{"compound": "trigonal NiCo2Ge2", "space_group": "P3m1", "system": "neutral cobalt vacancy defect (Vac_{Co}) (next to 3 Co, 6 Ge and 2 Ni), vs. pure elements, 30 atoms/cell", "method": "DFT-LDA", "E_form [eV]": 0.97}
{"compound": "PdPtGe", "space_group": "Cm", "system": "Pb substituting for Ge (next to 4 Pd and 5 Pt), 1 in 9", "method": "DFT-LDA", "remark": "doubtful: it includes the strain energy of another functional's geometry", "substitution energy E_sub [eV]": 2.03}
{"compound": "rhombohedral LaY4N5(11-20) surface", "space_group": "R-3m", "system": "t_film = 5.3 Å", "method": "PET-OMAD-S (machine-learned potential)", "surface formation energy [J/m2]": 2.30}
{"compound": "trigonal Y3ScIn4Al4N12", "space_group": "P3m1", "system": "neutral yttrium-on-indium antisite (Y_{In}) (site 1 of 2), vs. pure elements, 24 atoms/cell", "method": "PET-OMat-S (machine-learned potential)", "E_form [eV]": -4.04}
{"compound": "tetragonal NbCo2Al(110) surface", "space_group": "P4/mmm", "system": "t_film = 4.0 Å", "method": "GGA-PBE", "D(E) averaged from about 0.2 eV below to about 0.2 eV above E_F [states/eV per atom]": 1.021}
{"compound": "monoclinic ordered NiGe0.5Si0.5(001) surface", "space_group": "P21/m", "system": "t_film = 17.3 Å", "method": "DFT-LDA", "remark": "doubtful: it includes the strain energy of another functional's geometry", "surface formation energy [J/m2]": 1.73}
{"compound": "rhombohedral ordered Cs0.5K0.5Br(11-20) surface", "space_group": "R-3m", "system": "t_film = 7.5 Å", "method": "GGA-PBE", "mean nearest-neighbor separation [Å]": 3.376, "distance between the top and bottom atomic planes of the slab [Å]": 5.182, "smallest interatomic separation [Å]": 3.290}
{"compound": "NiFe", "system": "(001) film, roughly 8 Å in thickness, a {311} face of the cubic parent, outermost iron substituted with manganese", "method": "GGA-PBEsol", "D(E) averaged from about 0.2 eV below to about 0.2 eV above E_F [states/eV per atom]": 0.879, "spin polarization around the Fermi energy [%]": -42.05, "maximum local spin moment [Bohr magnetons]": 3.577}
{"compound": "monoclinic Si2Ge", "space_group": "Pm", "method": "PET-MAD-S 1.6 (machine-learned potential)", "ΔE_f [eV atom⁻¹]": 0.39}
{"compound": "WP2", "space_group": "Cmc21", "system": "(100) surface, 9.5 Å film", "method": "GGA-PBEsol", "vacuum work function [eV]": 4.85}
{"compound": "trigonal Ga6P3As2Sb", "space_group": "P3m1", "system": "neutral gallium-on-phosphorus antisite (Ga_{P}) (site 2 of 3), supercell size: 36 atoms", "method": "GGA-PBE", "mean outward relaxation of the nearest neighbours around the defect [Å]": 0.021, "maximum atomic displacement in the host lattice [Å]": 0.042}
{"compound": "fluorite-type LaH2", "space_group": "Fm-3m", "measured": "volume = 15.09 Å³/atom (diffraction)", "method": "GGA-PBEsol", "volume per atom [Å³/atom]": 14.6}
{"compound": "B3 AlSb(110) surface", "system": "t_film = 15.2 Å", "measured": "ionisation energy = 5.22 eV (single crystal, (110) face, 2e+17 carriers per cm³, 300 K, p-type, photoemission threshold)", "method": "GGA-PBE", "valence band maximum below the vacuum level [eV]": 4.65}
{"compound": "rhombohedral ordered Sn0.375Si0.625", "space_group": "R3", "method": "SCAN", "remark": "doubtful: it includes the strain energy of another functional's geometry", "ΔE_f [eV atom⁻¹]": 0.35}
{"compound": "rhombohedral ordered ZnS0.5Se0.5(11-20) surface", "space_group": "R3m", "system": "t_film = 3.9 Å", "method": "DFT-LDA", "theoretical direct gap E_g,dir [eV]": 2.675}
{"compound": "wurtzite BeO", "space_group": "P63mc", "system": "neutral interstitial fluorine atom (F_{i}), supercell size: 36 atoms, chemical potential limit: Be-rich", "method": "DFT-LDA", "remark": "doubtful: it includes the strain energy of another functional's geometry", "E_form [eV]": 3.41}
{"compound": "orthorhombic YSc2AlN4", "space_group": "Pmmm", "method": "r²SCAN", "theoretical max. energy gap near E_F [eV]": 0.584, "theoretical energy gap between occupied and unoccupied states [eV]": 0.584}
{"compound": "L12 FePd3(111) surface", "system": "t_film = 4.5 Å", "method": "EAM (force field)", "surface formation energy [J/m2]": 1.57}
{"compound": "hexagonal BN", "space_group": "P-6m2", "system": "sheet, number of layers: 3", "method": "rev-vdW-DF2", "mean nearest-neighbor separation [Å]": 1.449, "thickness between the outermost atoms [Å]": 6.545, "mean layer spacing [Å]": 3.272}
{"compound": "W2MoS6O3", "space_group": "Cmmm", "method": "PET-MAD-S 1.6 (machine-learned potential)", "G_Hill [GPa]": 63.25, "VRH Young's modulus [GPa]": 157.8, "maximum zone-centre phonon frequency ω_max of the modelled cell [cm⁻¹]": 565.6}
{"compound": "monoclinic ordered PtS0.5Se1.5", "space_group": "Cm", "system": "sheet, number of layers: 2", "method": "rev-vdW-DF2", "remark": "doubtful", "electron affinity [eV]": 5.15}
{"compound": "orthorhombic Rh2Sn(010) surface", "space_group": "Pnma", "system": "t_film = 4.2 Å", "method": "SevenNet-l3i5 (machine-learned potential)", "surface formation energy [J/m2]": 1.29}
{"compound": "breithauptite (NiSb)", "space_group": "P63/mmc", "measured": "volume = 17.28 Å³/atom (diffraction)", "method": "PET-MAD-S 1.6 (machine-learned potential)", "volume per atom [Å³/atom]": 17.1}
{"compound": "tungstenite (WS2)", "space_group": "P63/mmc", "system": "sheet, number of layers: 2", "method": "rev-vdW-DF2", "CBM effective mass [m_0]": 0.61}
{"compound": "tetragonal ordered Zr0.5Ti0.5O2(100) surface", "space_group": "I-4m2", "system": "t_film = 9.7 Å", "method": "GGA-PBEsol", "surface formation energy [J/m2]": 0.80}
{"compound": "tetragonal SrCu2Sb2", "space_group": "P4/nmm", "method": "optB88-vdW", "D(E) averaged from about 0.4 eV below to about 0.4 eV above E_F [states/eV per atom]": 0.280}
{"compound": "monoclinic NbReSi4(100) surface", "space_group": "C2/m", "system": "t_film = 7.9 Å", "method": "GGA-PBE", "vacuum work function [eV]": 4.84}
{"compound": "sulvanite Cu3NbSe4", "space_group": "P-43m", "system": "molybdenum at the niobium position (Mo_{Nb}), substituted fraction x = 1/4", "method": "r²SCAN", "substitution energy E_sub [eV]": 2.15}
{"compound": "fluorite CdF2(110) surface", "space_group": "Fm-3m", "system": "t_film = 9.7 Å", "measured": "bulk CdF2 (Fm-3m): band gap = 8.0 eV (approximate value)", "method": "HSE06@PBE", "theoretical bandgap energy [eV]": 4.78}
{"compound": "L12 Fe3Pd(111) surface", "system": "t_film = 8.6 Å", "method": "revPBE", "D(E) averaged from about 0.2 eV below to about 0.2 eV above E_F [states/eV per atom]": 1.238, "spin polarization around the Fermi energy [%]": -74.64, "maximum local spin moment [Bohr magnetons]": 2.910}
{"compound": "Ca3Hg2", "system": "(100) film, t ≈ 8 Å, outermost Hg atoms replaced with Tl", "method": "GGA-PBE", "vacuum work function [eV]": 3.09}
{"compound": "tetragonal ordered InSb0.25As0.25P0.5", "space_group": "P-42m", "method": "GGA-PBE", "bulk modulus K [GPa]": 49}